DFT results

Calculations on Sr2FeTaO6 in Fm-3m with PBEsol (remark: not the ground state) yield a formation energy of -2.66 eV/atom. Calculations on rock salt scandium nitride in Fm-3m (+3% equibiaxial strain in (110)) with OFR2 yield a volume of 11.8 Å³/atom. When unstrained ScN (Fm-3m) is measured, the volume is 10.94 Å³/atom (diffraction). Calculations on alpha-PbF2 in Pnma with LDA yield a formation energy of -2.51 eV/atom. Experimentally, it has a formation enthalpy of -664 kJ/mol (orthorhombic). Calculations on chalcopyrite CuGaSe2 in I-42d (+2.25% biaxial strain in the (110) plane, other dimensions held) with r²SCAN yield an energy relative to the unstrained cell of 10.76 meV/atom and a mean in-plane stress, positive in tension of 3.340 GPa. Calculations on Fr2SbIBr4 in I4mm with PBEsol yield an elastic Debye temperature of 97.67 K. Calculations on MnPd2Pb in Fm-3m (-1.2% equibiaxial strain in (001)) with r²SCAN (remark: without LO-TO splitting) yield a highest zone-center phonon frequency of 155 cm-1. With v2-sregTM, we obtain for Gd3Na2InS6 in C2/m a largest spin moment on one atom of 6.792 μB. With PBEsol, we obtain for Zn3SSeTe in Cm a calculated band gap of 1.06 eV.